Formula  Symmetry  System  Functional  Shear modulus [GPa]  Young's modulus [GPa]  experiment
Ba$_3$Se$_4$  C2/m, no. 12  -  r2SCAN+rVV10  15  39  -
Li$_2$BC  R3m, no. 160  -  PBEsol  54  133  -
MgCo2MnO6  R3  -  r2SCAN+U  123  307  -
Ba$_4$HfAs$_4$  P$\bar{4}$3n, no. 218  -  r2SCAN+rVV10  18  48  -
BiInSe  Pnma, no. 62  -  r2SCAN+rVV10  17  42  -
In$_5$GaO$_8$  F$\bar{4}$3m, no. 216  -  r2SCAN+rVV10  40  110  -
BaGeTeO$_6$  P312, no. 149  -  r²SCAN  50  129  -
MgTiNb$_2$O$_8$  P2, no. 3  nonmagnetic calculation  r²SCAN  74.4  196  -
HfPo  P4/nmm, no. 129  -  r2SCAN+D4  19  50  -
KGeNbO$_5$  P$\bar{1}$, no. 2  -  r2SCAN+rVV10  53  127  -
LiNdO$_2$  P2$_1$/c, no. 14  -  r2SCAN+rVV10  64  162  -
Cu$_3$AsO$_3$  R3c, no. 161  -  r2SCAN+U  6  15  -
ZnGa$_{12}$As$_2$Te$_{13}$  Cm, no. 8  -  r2SCAN+rVV10  21  52  -
AlCr6Rh3O24  R3  -  r2SCAN+U  31  72  -
LaBi3Ge3Se3S9  R3c  -  r²SCAN  23  57  -
Ag$_4$CdSi$_2$Te$_7$  C2, no. 5  -  r²SCAN  15  40  -
CsBa2Bi2O7  I4/mmm  -  PBEsol  52  132  -
C40 NbSi$_2$  -  -  r²SCAN  152  358  shear modulus 153.2 GPa (single crystal, resonant ultrasound spectroscopy), Young's modulus 362.8 GPa (single crystal, resonant ultrasound spectroscopy)
Na4Ga3Ge3O12Cl  P-43n  -  r²SCAN  21  56  -
CsCu$_2$VO$_4$  I$\bar{4}$2d, no. 122  -  r2SCAN+U  7  18  -
Ta$_3$B$_4$  Immm, no. 71  -  r²SCAN  225  544  -
BeWO$_4$  I4$_1$/a, no. 88  -  r2SCAN+U  122  315  -
Ge$_5$Te$_6$Cl$_8$  P$\bar{3}$, no. 147  -  r2SCAN+rVV10  4  10  -
LaNiPO  P4/nmm, no. 129  -  r²SCAN  50  129  -
CuTi$_6$NbN$_8$  Fm$\bar{3}$m, no. 225  -  r²SCAN  159  401  -
BaCaAg$_{10}$  P6/mmm, no. 191  -  PBEsol  27  73  -
Hf$_3$NbNi$_2$  Fd$\bar{3}$m, no. 227  -  r²SCAN  46.7  127  -
TaV$_7$O  I$\bar{4}$m2, no. 119  -  PBEsol  85  226  -
Ba$_2$CdTaO$_6$  Fm$\bar{3}$m, no. 225  -  r²SCAN  59  152  -
HgZnI$_4$  I$\bar{4}$, no. 82  -  LDA  8  20  -
V$_2$O$_3$  Ibca, no. 73  -  r2SCAN+U  87  229  V2O3 (α-Al2O3 type (trigonal), R-3c): shear modulus 81.2 GPa (single crystal, 298 K, Hill average, ultrasonic pulse)
TlOs$_3$O$_9$  P6/mmm, no. 191  -  r2SCAN+rVV10  105  268  -